1. monoclinic C2H6N4S2 (C2/c), (100) slab: r2SCAN+rVV10 surface energy per unit area 0.3 J/m^2
2. La3Sb2P (P-3m1), (10-12) surface: r2SCAN+rVV10 workfunction 3.8 eV
3. tungstenite (WS2) (P6_3/mmc), no spin: r2SCAN+rVV10 volume 18 Å^3/atom; vs lab value: WS2 (P63/mmc): volume 17.68 Å³/atom (diffraction)
4. Ba2BiTaO6 (C2/m): r2SCAN incompressibility 137 GPa
5. ZrP4O12 (Pbcn): r2SCAN crystal elongation from the Wulff construction 1.107, equilibrium morphology flatness 1.19, Wulff-shape surface energy Σγ_hkl A_hkl/ΣA_hkl 0.78 J/m^2, E_f of a 5 nm nanoparticle -2.466 eV atom⁻¹
6. orthorhombic PtSi (Pnma): r2SCAN ΔE_f -0.7 eV atom⁻¹; vs lab value: formation enthalpy -120 kJ/mol (298.15 K)
7. monoclinic CrGa15Si16O48 (Cm): PBE0 (remark: the magnetic order is undecided) largest site-resolved magnetic moment 2.52 μB, magnetisation μ_0M 0.04 T
8. cubic Al8SbAs7 (F-43m), (110) slab: r2SCAN surface energy per unit area 0.8 J/m^2
9. Ag2O3 (Fdd2): HSE06 net magnetization 0.0 Bohr magnetons per atom
10. monoclinic Ag3SbS3 (P2_1/c): HSE06 theoretical smallest direct band-gap energy E_g,dir 2.21 eV, theoretical E_g^SOC 2.13 eV; vs lab value: Ag3SbS3 (pyrargyrite, R3c): band gap 1.84 eV (powder, diffuse reflectance spectroscopy)
11. orthorhombic RhCa5 (Pnma): r2SCAN+rVV10 mean E_vac for a set of vacancies 1.01 eV
12. monoclinic PbGaSr2N (P2_1/m): r2SCAN volumetric mass density 5.91 g/cc, formation energy with respect to competing phases -2 meV/atom, crystal binding energy relative to isolated atoms 3.54 eV atom⁻¹, DOS at E_F 0.09 per eV per atom